Computed values

Sn3Pb5 [P-43m] was studied in PET-MAD-S 1.6 (machine-learned potential), where its arithmetic mean of the Voigt and Reuss shear moduli equals 14.05 GPa, its VRH Young's modulus equals 37.30 GPa, its highest Γ-point phonon frequency of the simulation cell equals 149.3 cm⁻¹, its enthalpy of mixing ΔH_mix with respect to pure Fd-3m tin and Fd-3m lead equals 22.50 meV/atom, its ν_VRH equals 0.328 and its isotropic aggregate VP equals 2.720 km s⁻¹.

Within HSE06 hybrid DFT, Cr1 F6 Ge1 In1 [P3] is found to have a net magnetization of 0.33 μB/atom.

Within DFT (PBEsol), Cd2 Hg2 S2 Se1 Te1 [Pm] (+2% axial strain along [010] at fixed cross-section) (remark: without LO-TO splitting) is found to have a highest phonon wavenumber at q = 0 (without LO–TO splitting) of 254 cm⁻¹.

Within DFT (PBEsol), Ag3 F1 Se1 [R3] (remark: doubtful) is found to have a static k value of 15.8.

Within HSE06 hybrid DFT, As4 Ga3 In2 Sb1 [Imm2] is found to have an average electron effective mass of 0.03 m_0.

I1 Mg1 N1 Sr1 [P-3m1] was studied in PET-MAD-S 1.6 (machine-learned potential), where its bulk modulus B equals 55 GPa.

Within EAM (force field), intermetallic CoAl3 [Cmcm] is found to have a volume of 15.2 Å^3/atom.

Ge1 S4 Sn1 [I-4] was studied in PET-MAD-S 1.6 (machine-learned potential), where its C44 equals 21.88 GPa, its ν_VRH equals 0.174, its isotropic aggregate VP equals 2.830 km s⁻¹, its transverse wave speed cT in a polycrystalline solid equals 1.779 km s⁻¹ and its θD from the mean sound velocity equals 196.0 K.

Within r2SCAN meta-GGA, Ge1 O8 Si3 [C2/m] (remark: without LO-TO splitting) is found to have a highest phonon wavenumber at q = 0 (without LO–TO splitting) of 931 cm⁻¹.

Within r2SCAN+rVV10, intermetallic MoAgNi2 [I-4m2] is found to have a N(E) within ~0.2 eV of EF of 0.889 states/eV per atom and a Fermi velocity averaged over the Fermi surface of 2.548 10⁵ m/s.

Within r2SCAN meta-GGA, cubic SrFeO3 ((110) biaxial strain, ε = +3%) is found to have a net magnetization of 0.80 μB/atom. In the lab, unstrained SrFeO3 (Pm-3m) shows a saturation moment per atom of 0.7 μB (in a saturating field, 4 K, pulsed-field magnetization along [111]).

Within DFT-LDA, Ba2AuAlO4 [P4/mmm] (remark: doubtful) is found to have a harmonic mean of the directional hole effective masses of 1.281 m_0.

Within DFT (PBEsol), B1 Ga2 In1 P1 Sb3 [Cm] ((010) biaxial strain, ε = +2%) is found to have a lowest ω_opt(Γ) (< 0 if imaginary) of 36.59 cm⁻¹.

Within DFT (PBEsol), strontium titanium oxide (SrTiO3) [P21/m] (uniaxial strain ∥ [001]: +1.5%) is found to have an E_strained − E_unstrained of 0.685 meV/atom and an applied uniaxial stress (σ > 0 for tension) of 0.927 GPa.

Within r2SCAN meta-GGA, In2GaF5 [I4mm] (+1% uniaxial strain along [110]) is found to have a calculated band gap Eg of 2.79 eV.

Ge2 Si3 Sn1 [P3m1] was studied in rSCAN (remark: doubtful: it includes the strain energy of another functional's geometry), where its heat of formation equals 0.10 eV/atom.

Within r2SCAN meta-GGA, Ge3 Pb1 Te8 [P422] is found to have a heat of formation of 0.07 eV/atom.

Mn3SnAs [P-4m2] was studied in HISS, where its N(E) within ~0.4 eV of EF equals 0.336 states/eV per atom and its maximum site-projected spin moment equals 4.677 μB.

Within PET-OMat-S+D3(BJ) (machine-learned potential), lithium copper hafnium bromide (LiCuHfBr6) [R3] (applied [1-100]–[0001] shear of +2.25%) (remark: without LO-TO splitting) is found to have a highest phonon wavenumber at q = 0 (without LO–TO splitting) of 258 cm⁻¹.

Ag2 I4 Te1 [I4/m] ((100) biaxial strain, ε = +0.8%) was studied in r2SCAN+D3(BJ)-ATM, where its E_strained − E_unstrained equals 0.464 meV/atom and its average in-plane normal stress (+ tensile, − compressive) equals 0.256 GPa.

radium yttrium bismuth oxide (Ra2YBiO6) [C2/m] was studied in DFT (PBEsol), where its static k value equals 27.6.

Within DFT (PBEsol), Li6 N1 P1 [P-3m1] (superlattice with 2/2 periodicity) (remark: doubtful) is found to have a ⟨ε∞⟩ of 6.796 and a zero-frequency electronic refractive index (directional average) of 2.607.

Within HISS+SOC, intermetallic LaAg3In2 [Cmmm] is found to have a calculated band gap Eg of 0.00 eV.

Within r2SCAN meta-GGA, silver chloride (AgCl) [P63/mmc] is found to have a lowest ω_opt(Γ) (< 0 if imaginary) of -50.76 cm⁻¹.